Simulation summary

We ran GGA-PBE on a nanosheet of WMoO₆ (-2% in-plane biaxial strain) (remark: doubtful) and found that its ionization potential (IP) is 8.54 eV.
We ran LDA+U on Ruddlesden–Popper K₂NiF₄ (+1.12% [100]/[001] shear strain) and found that its max. atomic spin moment ms is 1.714 μB. Experimentally, unstrained K2NiF4 (K2NiF4 type, I4/mmm) has an ordered moment of 2 μB (for Ni).
We ran PBE+U on CaNi₂Nb₂O₇ (I4/mmm, no. 139) and found that its formation energy is -2.33 eV atom⁻¹.
We ran GGA-PBE on LaGaO₃ (Imma, no. 74) and found that its maximum first-shell bond length around lanthanum is 2.514 Å.
We ran PBE+D3(BJ) on Li₃LaBi₂ (P-3m1, no. 164) (biaxial ε∥ = +1%, (0001) plane) and found that its lowest q = 0 optical phonon frequency ν_opt (minus sign if imaginary) is 66.48 cm^-1.
When a nanosheet of Zr₂Se₃S (-3% in-plane biaxial strain) is calculated with MS2, the calculated smallest direct gap is 0.459 eV.
When MgCdPb₂O₄ (P4mm, no. 99) is calculated with r2SCAN+rVV10, the calculated density is 8.011 g cm⁻³, the average nearest-neighbour interatomic distance is 2.178 Å, the lattice parameter a is 3.998 Å, the c-axis lattice parameter is 7.976 Å and the avg. NN distance at the Pb site (4 neighbors) is 2.333 Å.
We ran rigid-ion Morse (force field) on GeSi₂O₆ (C222, no. 21) (+1% strain applied along the [010] axis) and found that its average volume per atom is 14.9 A^3/atom.
When Hf₂ZrV₂Se₁₀ (R3m, no. 160) is calculated with GGA-PBE, the spin polarisation of the electronic states near the Fermi level is 41.88 % and the max. atomic spin moment ms is 2.023 μB.
We ran PET-MAD-S 1.6 (machine-learned potential) on Mg2Cd2SeTe3 (Amm2) (remark: without LO-TO splitting) and found that its top zone-centre optical mode is 278 cm^-1.
We ran GGA-PBE on LaLuAl₂O₆ (I-42m, no. 121) (ε_biax = +1.5% in the (001) plane, all other strains zero) and found that its calculated electronic band gap is 3.96 eV.
We ran rev-vdW-DF2 on WSbI (P-6m2) and found that its lattice parameter a is 3.368 Å, its c-axis lattice parameter is 14.73 Å, its calculated density is 9.925 g cm⁻³ and its average nearest-neighbour interatomic distance is 2.810 Å.
We ran GW (G₀W₀@PBEsol) on Sc₂AlN₃ (P-3m1, no. 164) and found that its calculated electronic band gap is 1.44 eV.
When TiNbRu₂ (P4/mmm, no. 123) is calculated with PET-OMat-S (machine-learned potential), the shear modulus (VRH average) is 81.19 GPa, the aggregate Young's modulus Y (VRH) is 216.6 GPa, the elastic stiffness coefficient c11 is 342.2 GPa, the elastic stiffness coefficient c12 is 135.1 GPa, the elastic stiffness coefficient c13 is 173.7 GPa and the elastic stiffness coefficient c33 is 302.6 GPa.
When wurtzite AlN (P6₃mc, no. 186) is calculated with PET-OMat-S (machine-learned potential) (remark: without LO-TO splitting), the top zone-centre optical mode is 708 cm^-1. When AlN (F-43m) is measured, the highest zone-centre phonon is 646 cm⁻¹ (film, infrared spectroscopic ellipsometry).
We ran PBE+D3(BJ) on H₄MgZnO₄ (C2/m, no. 12) (-0.75% strain applied along the [010] axis) and found that its lowest q = 0 optical phonon frequency ν_opt (minus sign if imaginary) is 142.2 cm^-1.
When Mn3PdN (Pm-3m) (on the lattice of Mn3NiN) is calculated with LDA, the density of electronic states g(E) within roughly 0.2 eV on either side of the Fermi level is 1.065 states/eV per atom and the max. atomic spin moment ms is 0.000 μB.
When As₅P₃O₁₂ (P1, no. 1) is calculated with SevenNet-0+D3(BJ) (machine-learned potential) (remark: doubtful: it relaxed to a cell whose proportions differ from the given one's by over 8%), the average volume per atom is 14.8 A^3/atom.
We ran GGA-PBE on Cd₃Hg₂Te₅ (R3m, no. 160) and found that its lowest q = 0 optical phonon frequency ν_opt (minus sign if imaginary) is 16.80 cm^-1.
We ran PBE0@PBE on WMoS₂Se₂ (Pm, no. 6) (biaxial ε∥ = -1.5%, (001) plane) and found that its calculated electronic band gap is 1.91 eV. In experiments on WMoS2Se2 (alloy, P63/mmc), the optical gap is 1.74 eV (nanostructure, UV-Vis absorbance).
When BaAl₂HfO₆ (P4/mmm, no. 123) is calculated with GGA-PBEsol, the orientationally averaged effective hole mass (harmonic average) is 2.046 m₀.
When In₅Al₂N₅Sb₂ (R3m, no. 160) is calculated with r²SCAN, the formation energy is -0.16 eV atom⁻¹.
We ran EAM (force field) on AgCu2Ti2 (R3m) and found that its lowest q = 0 optical phonon frequency ν_opt (minus sign if imaginary) is 54.23 cm^-1.
When Co₂FeIn (P4/mmm, no. 123) is calculated with r²SCAN, the Fermi velocity averaged over the Fermi surface is 5.162 10⁵ m/s and the max. atomic spin moment ms is 3.008 μB.
When BaSrTi2O6 (Cm) (+1.6% biaxial strain in the (010) plane) is calculated with MACE-MPA-0 (machine-learned potential), the E_strained − E_unstrained is 5.493 meV per atom and the ⟨σ∥⟩ (tension positive) is 3.696 GPa.
We ran GGA-PBEsol on MoN (I4/mmm, no. 139) and found that its density of electronic states g(E) within roughly 0.2 eV on either side of the Fermi level is 0.453 states/eV per atom and its Fermi velocity averaged over the Fermi surface is 4.913 10⁵ m/s.
We ran GLLB-SC on Ga₃PAsSb (Imm2, no. 44) (-1.2% strain applied along the [001] axis) and found that its calculated electronic band gap is 0.80 eV.
We ran r²SCAN on Zn₇S₄Se₃ (R3m, no. 160) (R3m ordering, 29% unlike pairs) and found that its formation energy is -0.91 eV atom⁻¹.
When GeSi₆C₇ (R3m, no. 160) is calculated with PET-OMAD-S (machine-learned potential), the average volume per atom is 10.6 A^3/atom.
When ZrNbN2 (P4/mmm) (-3% biaxial strain in the (001) plane) is calculated with r²SCAN, the density of electronic states g(E) within roughly 0.2 eV on either side of the Fermi level is 0.367 states/eV per atom and the Fermi velocity averaged over the Fermi surface is 9.440 10⁵ m/s.
We ran r²SCAN on BaMn₂Bi₂ (I4/mmm, no. 139) (biaxial ε∥ = +1.2%, (100) plane) and found that its calculated electronic band gap is 0.36 eV.
We ran r2SCAN+rVV10 on Mo4SSe7 (Pm) (+1.5% biaxial strain in the (001) plane) and found that its calculated electronic band gap is 0.72 eV.